LuCl3 (No. 176) was studied in rev-vdW-DF2 (remark: doubtful: it includes the strain energy of another functional's geometry), where its E_form equals -2.42 eV per atom. In the lab, LuCl3 (C2/m) shows a formation enthalpy of -227.9 kcal/mol (298 K).
Within GGA-PBE, corundum-type Mg4Ta2O9 (remark: doubtful: it includes the strain energy of another functional's geometry) is found to have an E_form of -2.87 eV per atom.
Within r²SCAN, D019 Ti3Ga (No. 194) is found to have an E_form of -0.36 eV per atom.
ordered AlSe0.5S0.5 (No. 187) was studied in SevenNet-0+D3(BJ) (machine-learned potential), where its E_form equals -0.78 eV per atom.
ordered Ga0.5Al0.5 (No. 221) was studied in PBE+D3(BJ), where its E_form equals 0.08 eV per atom.
LiFePO4 (No. 82) (spins ferromagnetic) was studied in GGA-PBE, where its E_form equals -1.84 eV per atom. In experiments on LiFePO4 (Pnma), the formation enthalpy is -1616 kJ/mol (high-temperature drop calorimetry).
18H-SiC (No. 156) was studied in PET-OMAD-S+D3(BJ) (machine-learned potential), where its E_form equals -0.31 eV per atom. In the lab, SiC (β, cubic, F-43m) shows a formation enthalpy of -65.3 kJ/mol, or -0.338 eV/atom (298 K).
Within WC, Sb5AlP6 (No. 6) (remark: doubtful: it includes the strain energy of another functional's geometry) is found to have an E_form of 0.02 eV per atom.
Within DFT-LDA, TiWRuCu (No. 99) (remark: doubtful: it includes the strain energy of another functional's geometry) is found to have an E_form of 0.04 eV per atom.
A two-dimensional (2D) nanosheet of ScTaSe2Te2 was studied in GGA-PBE, where its E_form equals -0.86 eV per atom.
CaZnO2 (No. 156) was studied in MACE-MPA-0 (machine-learned potential), where its E_form equals -2.19 eV per atom.
TaMoN2Br2 (No. 187) was studied in PBE+D3(BJ), where its E_form equals -0.12 eV per atom.
anti-NiAs-type NbN was studied in GGA-PBE, where its E_form equals -1.15 eV per atom. Experiment gives NbN (phase not stated) a formation enthalpy of -56.2 kcal/mol (298 K).
Within RPBE, CdZnSSe (P3m1) is found to have an E_form of -0.61 eV per atom.
CsCl-type RuTa was studied in DFT-LDA, where its E_form equals -0.24 eV per atom.
Within PET-OMat-S (machine-learned potential), ordered CdS0.5Se0.25Te0.25 (No. 6) (remark: doubtful: it includes the strain energy of another functional's geometry) is found to have an E_form of -0.39 eV per atom.